Calculated properties

vdW-DF3-opt2 predicts that spinel LiTi2O4 (Fd-3m) has a spin moment at the Ti site of 0.00 Bohr magnetons.

r2SCANh predicts that CaMn2O4 (Pbcm) has a calculated bandgap of 3.13 eV.

r2SCAN+D3 gives Ba2YTaO6 (Fm-3m) (remark: of the electrons alone, at long wavelengths) a real part of the refractive index of 2.06 and a Δn of 0.000.

Experiment gives CdCr2Se4 (Fd-3m) a = 10.721 Å (spinel). optB88-vdW predicts that spinel CdCr2Se4 (Fd-3m) has a lattice parameter a of 10.848 Å.

Experiment gives InP (F-43m) a shear modulus of 34.3 GPa (isotropic average of measured elastic constants), a Young's modulus of 95 GPa (polycrystal), a Poisson's ratio of 0.36, a C11 of 102.2 GPa (single crystal, 298 K) and a C12 of 56 GPa. r2SCAN+rVV10 gives zinc-blende InP (F-43m) an aggregate shear modulus of 33.9 GPa, a tensile modulus (isotropic) of 87.7 GPa, a Poisson's ratio (polycrystalline average) of 0.293, an elastic constant C11 of 99.7 GPa, an elastic constant C12 of 56.2 GPa and an elastic constant C13 of 56.2 GPa.

r2SCANh predicts that LaNiC2 (Amm2) has a mean atomic volume of 13.9 Å^3/atom.

PBEsol predicts that A15 V3Ga (Pm-3n) has a mean atomic volume of 13.2 Å^3/atom.

In experiments on Na2O2 (P-62m), the volume is 12.40 Å³/atom (diffraction). PBE+D3 predicts that Na2O2 (P-62m) has a mean atomic volume of 12.2 Å^3/atom.